Calculated properties

Formula; Symmetry; System; Functional; Remark; Result; measured
rocksalt KI; -; -; PET-OMAD-S (machine-learned potential); without LO-TO splitting; highest Γ-point phonon frequency 93 cm-1; KI (Fm-3m): highest zone-centre phonon 101 cm⁻¹ (film, far-infrared transmission)
TiRu3Al2; P-3m1; -; DFT (PBEsol); without LO-TO splitting; highest Γ-point phonon frequency 350 cm-1; -
rocksalt BaS; Fm-3m; -1% biaxial strain in the (001) plane; PET-OMAD-S (machine-learned potential); -; average volume per atom 31.4 Å^3/atom; unstrained BaS (Fm-3m): volume 32.58 Å³/atom (diffraction)
In₂Zn; Fm-3m; -; WC; -; B0 50 GPa; -
rocksalt MgO; -; -; PBEsol+D3(BJ); -; average volume per atom 9.1 Å^3/atom; volume 9.33 Å³/atom (diffraction)
AlB2-type VB₂; P6/mmm; -; DFT (r2SCAN); -; "N(E) within ~0.2 eV of EF 0.382 states/eV per atom; average electron speed at the Fermi level 5.101 10⁵ m/s; unscreened plasma energy averaged over polarisation directions 6.146 eV; intraband plasma energy for polarisation parallel to the basal plane 5.793 eV; Drude plasma energy ħω_p along the c axis 6.798 eV; orientation-averaged ρλ product 7.257 10⁻¹⁶ Ω m²"; -
ordered ZnTe₀.₇₅S₀.₂₅; P-43m; -; PET-MAD-S 1.6 (machine-learned potential); -; average volume per atom 26.1 Å^3/atom; -
ordered In₀.₅Al₀.₅P₀.₅As₀.₅; P3m1; -; DFT (PBEsol); -; Debye temperature ΘD from the average sound velocity 325.7 K; -
D022 VAl3; I4/mmm; +3% uniaxial strain along [110]; r2SCAN+D3(BJ)-ATM; -; average volume per atom 14.6 Å^3/atom; -
NbW; Pm-3m; -; revPBE; -; N(E) within ~0.2 eV of EF 0.651 states/eV per atom; -
BN; Fmm2; +3% biaxial strain in the (010) plane; GW (G0W0@PBEsol); -; theoretical Eg (direct) 5.916 eV; BN (hexagonal layered, P63/mmc): smallest direct gap 6.36 eV (film, 300 K, photocurrent excitation spectroscopy)
InAg₂Ge; P4/mmm; -; SevenNet-0 (machine-learned potential); -; B0 72 GPa; -
WMoAgAl5; P4/mmm; -; DFT (PBEsol); doubtful; "basal-plane ρe-ph at room temperature 36.78 μΩ·cm; ρc (phonon-limited, 300 K) 23.11 μΩ·cm; electron-phonon interaction constant lambda 0.181; conduction-electron mean free path at room temperature 21.73 nm"; -
AlCuNi; P3m1; -; RPBE; -; "ρλ perpendicular to the c-axis 8.946 10⁻¹⁶ Ω m²; ρ0λ along c 8.043 10⁻¹⁶ Ω m²"; -
Lu; P6₃/mmc; -; DFT (PBE); -; "N(E) within ~0.2 eV of EF 1.718 states/eV per atom; average electron speed at the Fermi level 3.011 10⁵ m/s"; -
zincblende ZnS; -; +0.8% biaxial strain in the (001) plane; DFT (LDA); -; "orientationally averaged effective hole mass (harmonic average) 0.335 m_0; strain energy Es 0.749 meV atom⁻¹; average of the two in-plane principal stresses (tension taken as positive) 0.796 GPa"; unstrained ZnS (zincblende, F-43m): hole mass 0.59 m_e (300 K)